Computed values

MACE-MPA-0+D3(BJ) (machine-learned potential) gives MgCd2SnO4 in Amm2 (remark: doubtful: it relaxed to a cell whose proportions differ from the given one's by over 8%) a lowest optical phonon frequency at Γ (imaginary shown as negative) of 32.61 cm^-1. PBE+D3(BJ) predicts that AgO₄I in I4̄2m (+1% biaxial strain in the (001) plane) (remark: without LO-TO splitting) has a highest-frequency Γ mode without LO–TO splitting of 764 cm^-1. HSE06@PBE gives LiAuI₄ in P2₁/c (+1.5% biaxial strain in the (001) plane, other dimensions held) a calculated bandgap energy of 1.0 eV. LDA gives a 2D slab of ZrPI a lowest optical phonon frequency at Γ (imaginary shown as negative) of 92.52 cm^-1. PET-MAD-S 1.6 (machine-learned potential) predicts that zinc-blende mercury telluride (remark: without LO-TO splitting) has a highest-frequency Γ mode without LO–TO splitting of 98 cm^-1. Measurements on HgTe (zinc blende, F-43m) find a highest zone-centre phonon of 116 cm⁻¹ (film, 1.5 K, resonant Raman scattering). LDA gives a 2D slab of ZrS₂ (zirconium disulfide) an average in-plane Young's modulus of the sheet of 77.68 N/m. PBEsol predicts that a 2D slab of InTe (indium monotelluride) (+1% biaxial strain in its plane) has a harmonic average of the effective mass of holes over crystal directions of 3.161 m_0, a strain energy of 0.930 meV/atom and an average in-plane stress (tensile positive) of 0.567 N/m. GFN1-xTB (tight binding) gives Pd (palladium) in Fm3̄m (at 10 GPa) a volume of 15 Å³/atom. Measurements on Pd (Fm-3m) at ambient pressure find a volume of 14.75 Å³/atom (diffraction). PBEsol gives VMoN₂ in P3̄m1 (+3% biaxial strain in the (0001) plane, other dimensions held) an average nearest-neighbor distance of 2.117 Å, a shortest V–neighbor distance in the first coordination shell of 2.093 Å and a maximum first-shell bond length around vanadium of 2.093 Å. PBE gives ordered PbSe₀.₇₅S₀.₂₅ in Pm3̄m a unit cell dimension a of 6.173 Å, a theoretical density of 7.751 g/cm³ and an average nearest-neighbor distance of 3.086 Å. r2SCAN predicts that TiCu in Amm2 (-3% uniaxial strain along [100], other dimensions held) has an average nearest-neighbor distance of 2.591 Å, a shortest Cu–neighbor distance in the first coordination shell of 2.503 Å and a maximum first-shell bond length around copper of 2.856 Å. PET-OMat-S (machine-learned potential) predicts that ZnAl₂SnN₄ in Pm has a lowest optical phonon frequency at Γ (imaginary shown as negative) of 111.0 cm^-1.